Task: estimate the HSE06 result for V2GaC [P63/mmc, No. 194] (biaxially strained by +2% in the (0001) plane).
Answer: volume 11.9 Å³ per atom

Q: What does MACE-MPA-0 (machine-learned potential) give for ZnInGeAs3 [Cm, No. 8] (biaxially strained by +1.5% in the (001) plane)?
A: The volume is 26.0 Å³ per atom.

Task: estimate the HSE06 result for In2Al4As3Sb3 [P3m1].
Answer: volume 27.9 Å³ per atom

Q: What does SevenNet-0 (machine-learned potential) give for TiMo3 [R-3m] (+3% biaxial strain in the (11-20) plane)?
A: The volume is 16.3 Å³ per atom.

Q: What does r²SCAN give for L10 NiFe [P4/mmm] (+1.5% uniaxial strain along [110])?
A: The volume is 11.2 Å³ per atom.
When unstrained NiFe (P4/mmm) is measured, the volume is 11.49 Å³/atom (diffraction).

Task: estimate the PBEsol result for hexagonal close-packed Pd.
Answer: volume 14.7 Å³ per atom
Experimentally, Pd (Fm-3m) has a volume of 14.71 Å³/atom (diffraction).

Q: What does HSE06 give for CsCl-type SrTe [Pm-3m] (at 2 GPa)?
A: The volume is 32.1 Å³ per atom.

Q: What does PBEsol give for cubic RbNiF3 [Pm-3m]?
A: The volume is 13.2 Å³ per atom.
Experiment gives RbNiF3 (P63/mmc) a volume of 14.09 Å³/atom (diffraction).

Q: What does PET-MAD-S 1.6+D3(BJ) (machine-learned potential) give for C4H9N5 [C2/c] (-0.5% biaxial strain in the (001) plane)?
A: The volume is 8.5 Å³ per atom.
In experiments on unstrained C4H9N5 (C2/c), the volume is 8.69 Å³/atom (150 K, diffraction).

Task: estimate the PET-OMAD-S+D3(BJ) (machine-learned potential) result for PdN2F14 [I4/m, No. 87] (biaxially strained by +4.5% in the (001) plane).
Answer: volume 13.7 Å³ per atom

Task: estimate the PET-MAD-S 1.6 (machine-learned potential) result for TaNb2N3 [R32, No. 155].
Answer: volume 10.9 Å³ per atom

Task: estimate the PET-OMat-S (machine-learned potential) result for Si7Ge2Sn5 [R3m, No. 160] (biaxially strained by -2.4% in the (10-10) plane).
Answer: volume 25.3 Å³ per atom

Task: estimate the r²SCAN result for D023 MnPd3 [I4/mmm, No. 139] (remark: not the ground state).
Answer: volume 14.9 Å³ per atom
When it is measured, the volume is 14.83 Å³/atom (diffraction).

Task: estimate the PBEsol result for Sc4PtCu2Ga [R-3m, No. 166].
Answer: volume 17.1 Å³ per atom

Q: What does SCAN+rVV10 give for CdSrSc4O8 [P-31m, No. 162]?
A: The volume is 16.2 Å³ per atom.

Task: estimate the r²SCAN+D3(BJ) result for C8H6N2O2Se4 [P-1, No. 2].
Answer: volume 13.1 Å³ per atom